First-principles data

| compound | space group | case | functional | remark | calculated band gap [eV] | expt. |
|---|---|---|---|---|---|---|
| rutile vanadium(IV) oxide | - | spin polarisation off | HSE06 | - | 0.00 | VO2 (monoclinic M): band gap = 0.7 eV (approximate, insulating low-temperature phase) |
| WP2 | C2/m | at 6 GPa | PBEsol+SOC | - | 0.00 | WP2 (Cmc21) at ambient pressure: band gap = 0 eV (a metal, no gap) |
| LaNaOS | P4/nmm | - | HSE06 | - | 4.16 | - |
| GeSi2O6 | C2 | - | PBE | - | 4.56 | - |
| GaBa₂PO₆ | Pmm2 | - | HSE06 | - | 2.00 | - |
| Ga₄Cu₄NiAu | P4mm | - | PW91 | - | 0.00 | - |
| RuAsP | Pmn21 | -1.5% uniaxial strain along [001] | GW (G0W0 from PBE) | - | 0.86 | unstrained RuAsP (phase not stated): optical gap = 0.8 eV (298 K, approximate, sintered powder, diffuse reflectance) |
| HfZrMo2N4 | Pmm2 | Pmm2 order with 46% unlike pairs | PBEsol | - | 0.00 | - |
| ZrHfS₂TeSe | Pm | under biaxial strain of -2.4% in the (001) plane | PBE | - | 0.00 | - |
| ZrHfCo₄Si₄ | C2/m | under biaxial strain of +1% in the (100) plane | optB88-vdW | - | 0.00 | - |
| LiBiV4O12 | P-1 | at 2.5 GPa | PBEsol | - | 1.39 | - |
| GeZrO₄ | P4̄m2 | with the lattice vectors of HfZrO₄ | HSE03 | - | 1.12 | - |
| HgPbSSe | P3m1 | at 2 gigapascals | GLLB-SC | - | 0.89 | - |
| boron nitride | Fmm2 | under uniaxial strain of -3% in the [010] direction, other dimensions fixed | PBE0 | - | 5.26 | unstrained BN (hexagonal, P63/mmc): band gap = 5.9 eV |
| zinc-blende InSb | F-43m | - | HSE06 | doubtful: the gap is so narrow that the bands may be crossed or inverted | 0.12 | band gap = 0.17 eV (298 K) |
| w-aluminium nitride | - | with the lattice vectors of GaN | GW (G0W0 from PBE) | - | 5.06 | unstrained AlN (P63mc): band gap = 6.1 eV |